| formula | symmetry | theory | result | experiment |
|---|---|---|---|---|
| pyrite-type silicon diarsenide | - | r2SCAN-L | lattice constant a 6.083 Å | a = 6.023 Å (diffraction) |
| TlCr₅Se₈ | C2/m, monoclinic | BLYP | lattice constant a 19.560 Å; lattice constant b 3.761 Å; lattice constant c 9.295 Å; cell angle β 106.31 degrees | a = 18.699, b = 3.594, c = 8.942 Å (diffraction, on the paper's own axes) |
| Bi₃O₄Cl | C2/c, monoclinic | LAK | lattice constant a 19.825 Å; lattice constant b 5.749 Å; lattice constant c 5.803 Å; cell angle β 105.44 degrees | - |
| Cs2In2(Te4O10)(TeO3)2 | P-1 | SCAN | lattice constant a 5.821 Å; lattice constant b 7.793 Å; lattice constant c 11.332 Å; cell angle α 79.29 degrees; cell angle β 89.42 degrees; cell angle γ 69.72 degrees | - |
| Na₂Be₄(B₂O₅)(BO₃)₂ | P1, triclinic | vdW-DF-cx | lattice constant a 8.899 Å; lattice constant b 12.759 Å; lattice constant c 15.336 Å; cell angle α 89.98 degrees; cell angle β 89.99 degrees; cell angle γ 69.49 degrees | - |
| lanthanum copper oxysulfide (LaCuOS) | P4/nmm, tetragonal | r2SCAN meta-GGA | lattice constant a 3.977 Å; lattice constant c 8.524 Å | a = 3.994, c = 8.521 Å |
| matlockite-type barium chloride fluoride | - | vdW-DF3-opt2 | lattice constant a 4.364 Å; lattice constant c 7.204 Å | a = 4.39, c = 7.23 Å (E0_1 type) |
| β-brass (CuZn) | Pm-3m | vdW-DF2 | lattice constant a 3.070 Å | a = 2.945 Å (CsCl type) |
| Ba₆BiB₃S₁₂ | P2₁/c, monoclinic | r2SCAN meta-GGA | lattice constant a 12.993 Å; lattice constant b 21.239 Å; lattice constant c 8.483 Å; cell angle β 101.83 degrees | - |
| lithium perchlorate (LiClO₄) | Pnma, orthorhombic | BEEF-vdW | lattice constant a 8.811 Å; lattice constant b 7.037 Å; lattice constant c 4.954 Å | a = 8.657, b = 6.913, c = 4.832 Å (diffraction, on the paper's own axes) |
| orthorhombic Ag2SO4 | Fddd | r2SCAN meta-GGA | lattice constant a 5.567 Å; lattice constant b 11.027 Å; lattice constant c 12.489 Å | a = 5.82 Å (oF56, on the paper's own axes) |
| skutterudite CeFe₄P₁₂ | - | r2SCAN0 | lattice constant a 7.736 Å | a = 7.792 Å (filled skutterudite, X-ray diffraction) |
| TmPt3 | Pm-3m | r2SCAN meta-GGA | lattice constant a 4.056 Å | a = 4.042 Å (ordered Cu3Au type) |
| rock-salt cobalt(II) oxide | - | PBE0 | lattice constant a 4.250 Å | a = 4.26 Å (rock-salt) |
| Pb₇Bi₄Se₁₃ | C2/m, monoclinic | r2SCAN meta-GGA | lattice constant a 14.183 Å; lattice constant b 4.256 Å; lattice constant c 23.895 Å; cell angle β 96.77 degrees | a = 13.991, b = 4.262, c = 23.432 Å (300 K, on the paper's own axes) |
| spinel-type potassium tetracyanocadmate | - | DFT (PBE) | lattice constant a 13.045 Å | a = 12.84 Å (spinel) |
| orthorhombic perovskite calcium zirconate | - | PBE+D3 | lattice constant a 5.769 Å; lattice constant b 8.008 Å; lattice constant c 5.573 Å | a = 5.759, b = 8.007, c = 5.583 Å (diffraction, on the paper's own axes) |
| cesium metavanadate (CsVO₃) | Pbcm, orthorhombic | HSE06+D3 | lattice constant a 5.381 Å; lattice constant b 12.042 Å; lattice constant c 5.740 Å | a = 5.393, b = 12.249, c = 5.786 Å (diffraction, on the paper's own axes) |
| Sr2CdGe2OS6 | P-421m | r2SCAN+rVV10 | lattice constant a 9.609 Å; lattice constant c 6.202 Å | a = 9.592 Å (tetragonal) |
| MnGeAs2 | I-42d | r2SCAN+D3 | lattice constant a 5.792 Å; lattice constant c 10.986 Å | - |
| indium fluoride (InF₃) | R3̄c, rhombohedral | DFT-LDA | lattice constant a 5.084 Å; lattice constant c 14.561 Å | a = 5.41, c = 14.377 Å (diffraction) |
| rock-salt AgF | Fm-3m | MS2 | lattice constant a 4.917 Å | a = 4.92 Å (cF8) |
| FeB-type hafnium monosilicide | Pnma, orthorhombic | HSE06+D3 | lattice constant a 6.779 Å; lattice constant b 3.724 Å; lattice constant c 5.165 Å | a = 6.889, b = 3.772, c = 5.223 Å (diffraction, on the paper's own axes) |
| indium(III) chloride (InCl₃) | C2/m, monoclinic | r2SCANh | lattice constant a 6.471 Å; lattice constant b 11.197 Å; lattice constant c 6.530 Å; cell angle β 108.51 degrees | a = 6.415, b = 11.09, c = 6.292 Å (229.99 K, X-ray diffraction, on the paper's own axes) |